Calculated properties

## Pb4F7I [Cmcm, No. 63]
DFT-r2SCAN results
lattice constant a: 6.094 Å
lattice constant b: 24.97 Å
lattice constant c: 6.017 Å
expt.: a = 6.07, c = 25.077 Å (orthorhombic low-temperature ferroelastic phase, Bmmb, 296 K, Bmmb setting, single crystal X-ray diffraction, on the paper's own axes)